First-principles data

formula & space group & case & experimental value & functional & remark & result \\
\hline
1T-HfSe2 & P-3m1 & sheet, 3 layers & - & GGA-PBE & - & electron affinity 5.11 eV \\
In2BrI & Amm2 & - & - & GGA-PBEsol & - & hole mass (harmonic mean over directions) 0.212 m_e; shear modulus (Hill average) 9.58 GPa; Young's modulus (Hill average) 25.04 GPa; Poisson's ratio (Hill average) 0.307; longitudinal speed of sound in a polycrystal 2.478 km/s \\
ordered Mg₀.₅Zn₀.₅S₀.₅Se₀.₅(11-20) & R3m & film 8.1 angstroms in thickness & - & GGA-PBE & - & surface energy 0.34 J/m² \\
Zn₃SSeTe & P3m1 & neutral S self-interstitial (Sᵢ), calculated in a cell of 36 atoms & - & PBE0@PBE & - & theoretical widest gap near the Fermi level 1.909 eV; theoretical gap between filled and empty levels 1.909 eV \\
IrNi3Ge2Si2 & Pm & - & - & r²SCAN & - & theoretical band gap 0.00 eV \\
ordered GeS₀.₂₅Se₀.₇₅ & Pmc2₁ & ultrathin sheet, 1 layer thick & - & LDA & - & ionization potential 4.44 eV \\
MnPd2Li & Fm-3m & neutral Mn-on-Pd antisite, 32-atom cell & - & r²SCAN & - & density of states within about 0.4 eV of the Fermi level 0.291 states/eV per atom; spin polarisation near the Fermi level -21.37 %; net spin moment of the cell 40.19 μB; largest spin moment on one atom 4.043 μB \\
zinc-blende ZnSe & F-43m & (110) surface, 12.2 Å film & electron affinity 4.12 eV ((110) face, photoemission ionisation energy minus band gap) & r²SCAN & - & electron affinity 3.87 eV \\
ordered BiSbS₁.₅Te₁.₅ & Cm & - & - & GGA-PBEsol & - & lattice constant a 19.90 Å; lattice constant b 4.127 Å; lattice constant c 7.095 Å; density 6.588 g/cm³; mean distance to the nearest neighbour 2.798 Å; β of the conventional cell 99.30 ° \\
ordered W₀.₅Mo₀.₅S₁.₇₅Te₀.₂₅ & P3m1 & Sc atom occupying a W lattice site (ScW) (next to 6 S), 1 of 6 replaced & - & PBE+D3(BJ) & doubtful & net spin moment of the cell 0.200 μB; largest spin moment on one atom 0.057 μB \\
clausthalite (lead(II) selenide) & - & - & volume 28.71 Å³/atom (diffraction) & GGA-PBE & - & volume 30.1 Å³ per atom \\
CsKAgInCl6 & F-43m & - & - & LDA & - & highest zone-centre vibration of the computed cell 305.9 cm⁻¹ \\
Hf₃Ta₂C₅ & Immm & B atom occupying a C lattice site (BC) (next to 2 Hf and 4 Ta), 20% B substitution & - & GGA-PBEsol & - & lattice constant a 3.229 Å; lattice constant b 4.566 Å; lattice constant c 16.17 Å; mean distance from the doped site to its 6 nearest neighbours 2.297 Å; change in volume per atom 1.763 % \\
ordered W₀.₅Mo₀.₅(110) & Cmme & film 7.7 angstroms in thickness & - & LDA & - & work function 4.72 eV \\
Co₃Ni & P4/mmm & - & - & MEAM (force field) & - & lowest optical phonon at the zone centre (negative if imaginary) 147.5 cm⁻¹ \\
PtSeTe & P3m1 & neutral Pt-on-Te antisite (PtTe), calculated in a cell of 27 atoms & - & AM05 & - & density of states within about 0.4 eV of the Fermi level 0.334 states/eV per atom \\